Q: What does MACE-MPA-0 (machine-learned potential) give for GaInY₂N₄ in P2/m?
A: The formation energy is -0.7 eV atom⁻¹.

Task: estimate the PET-OMat-S (machine-learned potential) result for Mn₆GaSn in P6̄m2 (remark: not the ground state).
Answer: formation energy 0.1 eV atom⁻¹

Q: What does r²SCAN give for MnPtAs in P42/mmc (on the lattice of MnPtSb)?
A: The mean nearest-neighbour distance is 2.718 angstrom and the average distance from the As site to its 10 nearest neighbors is 2.969 angstrom.

Task: estimate the r²SCAN result for FePd in R3̄m.
Answer: electronic density of states near the Fermi level (within about 0.2 eV) 0.875 states/eV per atom, Fermi velocity averaged over the Fermi surface 3.877 10⁵ m/s, spin polarization near EF -69.15 % and maximum site-projected spin moment 3.179 Bohr magnetons
In the lab, FePd (P4/mmm) shows an ordered moment of 3.01 μB (powder, for Fe, neutron diffraction at room temperature).

Task: estimate the EAM (force field) result for NiAl₇ in Cmmm.
Answer: atomic volume 15 Å^3/atom

Task: estimate the GGA-PBEsol result for ScCu₂InO₄ in C2/m (+2% uniaxial strain along [001]) (remark: doubtful).
Answer: hole effective mass mh* harmonically averaged over directions 3.682 m_e

Task: estimate the GGA-PBE result for Er₂Mn₂Ga₃ in Pnma.
Answer: formation energy -0.3 eV atom⁻¹

Task: estimate the rev-vdW-DF2 result for TaPt₃SSe₇ in P3m1.
Answer: lattice parameter a 3.685 angstrom, c 21.73 angstrom, crystal density 8.780 g/cm3 and mean nearest-neighbour distance 2.531 angstrom

Q: What does vdW-DF-cx give for rock-salt LaP in Fm-3m (remark: doubtful: it includes the strain energy of another functional's geometry)?
A: The formation energy is -1.6 eV atom⁻¹.
In the lab, LaP (Fm-3m) shows a formation enthalpy of -72.2 kcal/mol (NaCl type).

Task: estimate the GLLB-SC result for ordered In₁.₅Ga₀.₅O₃ in R3 (+4.5% shear strain between [11-20] and [0001]).
Answer: calculated band-gap energy 2.9 eV

Q: What does GGA-PBEsol give for MgRh₆P₄ in P6̄m2?
A: The atomic volume is 14 Å^3/atom.
Experiment gives it a volume of 13.69 Å³/atom (diffraction).

Q: What does revPBE give for ordered Ge₀.₇₅Sn₀.₂₅ in P4̄m2?
A: The calculated band-gap energy is 0.0 eV.

Q: What does GGA-PBE give for ordered Si₀.₅Ge₀.₅ in Imm2?
A: The bulk modulus B is 74 GPa.

Task: estimate the rev-vdW-DF2 result for Sn6SSe5 in Amm2 (-3% biaxial strain in the (001) plane).
Answer: atomic volume 25 Å^3/atom

Q: What does GGA-PBEsol give for ordered InP₀.₅Sb₀.₅ in R3m (remark: doubtful)?
A: The electronic density of states near the Fermi level (within about 0.2 eV) is 0.046 states/eV per atom.

Q: What does MACE-MPA-0+D3(BJ) (machine-learned potential) give for BaSrAs₄O₁₂ in P2/m?
A: The formation energy is -2.0 eV atom⁻¹.

Q: What does GGA-PBEsol give for a 2D form of HfSSe?
A: The calculated band-gap energy is 0.6 eV.

Q: What does PET-OMAD-S (machine-learned potential) give for ordered Sn₀.₅Ge₀.₅Te in Fd3̄m?
A: The E − E(R3̄m ordering) is 0.165 meV atom⁻¹.

Task: estimate the MACE-MPA-0 (machine-learned potential) result for SrRuO3 in I4/mcm (-1.6% biaxial strain in the (100) plane).
Answer: energy relative to the unstrained structure 4.625 meV atom⁻¹ and average in-plane normal stress (+ tensile, − compressive) -3.733 GPa

Q: What does GGA-PBEsol give for ordered Ge₀.₁₂₅Si₀.₈₇₅ in R3m (-0.8% biaxial strain in the (0001) plane)?
A: The lattice parameter a is 3.830 angstrom, the c is 37.93 angstrom, the crystal density is 2.784 g/cm3, the mean nearest-neighbour distance is 2.349 angstrom, the minimum first-shell distance around Si is 2.346 angstrom and the maximum first-shell Si–neighbour separation r_max is 2.396 angstrom.

Task: estimate the GGA-PBEsol result for AlCoPtNi in Pmmm (-2% uniaxial strain along [001]).
Answer: maximum first-shell Al–neighbour separation r_max 2.595 angstrom and average Poisson strain 0.774 %

Task: estimate the GGA-PBE result for ordered AlP₀.₅As₀.₅ in P4̄m2.
Answer: lowest ω_opt(Γ) (< 0 if imaginary) 120.7 1/cm

Q: What does GGA-PBEsol give for BaSrCu4O4 in I-4m2?
A: The lattice parameter a is 5.580 angstrom, the c is 9.894 angstrom, the crystal density is 5.856 g/cm3 and the mean nearest-neighbour distance is 1.968 angstrom.

Task: estimate the GGA-PBE result for ordered PbS₀.₅Se₀.₅ in P2₁/m (-2.4% uniaxial strain along [001]).
Answer: calculated minimum direct band gap 0.264 eV
As measured, unstrained PbS0.5Se0.5 (alloy, Fm-3m) has a band gap of 0.33 eV (300 K).